DFT results

We ran r²SCAN+rVV10 on the (112) AuBi₂La surface in P4/nmm, no. 129 and found that its work function is 4.02 eV.

When CHf₆ in P-31m, no. 162 is calculated with DFT (LDA), the volume is 18.9 Å³/atom.

As measured, Bi2TeSe2 (alloy, R-3m) has a band gap of 0.25 eV (ARPES at 10-80 K). We ran hybrid DFT (HSE06) on Bi2TeSe2 in R3m and found that its computed least direct gap is 0.64 eV.

We ran r²SCAN+rVV10 on Au₈Br₇CoCs₈I₁₆ in P1, no. 1 and found that its shear modulus is 5 GPa and its Young's modulus is 15 GPa.

We ran DFT (r2SCAN) on the (112) surface of Rb3MnBr5 in I4/mcm and found that its surface energy is 0.18 J/m2.

When Mo₄W₅ in I4/mmm, no. 139 is calculated with DFT (r2SCAN), the formation energy is 0.01 eV/atom.

We ran r²SCAN, Reuss's bound at 300 K on GeS₅Sc₅ in C2/m, no. 12 and found that its Reuss bulk modulus at 300 K by r2SCAN is 79.4 GPa.

When NaAg4F5 in I4/m is calculated with DFT (r2SCAN), the volume is 13.7 Å³/atom.

We ran DFT (r2SCAN) on a neutral Pt vacancy (VPt) in L12 Ni₃Pt in Pm-3m, no. 221 (platinum chemical potential at its upper limit) and found that its formation energy is 1.99 eV.

When Bi₃O₃₆ScTa₁₂ in Cm, no. 8 is calculated with r²SCANh, the magnetic moment is 0.00 μB/atom.

When FeGdNi4 (P6/mmm) is measured, the saturation moment per atom is 0.542 μB. When FeGdNi₄ in P-6m2, no. 187 is calculated with DFT (r2SCAN), the magnetic moment is 0.45 μB/atom.

We ran DFT (r2SCAN) on MnPRu in P-62m, no. 189 and found that its density is 7.75 g/cm³, its energy above competing phases is 14 meV/atom, its cohesive energy is 4.97 eV/atom and its states at Fermi level is 0.27 per eV per atom.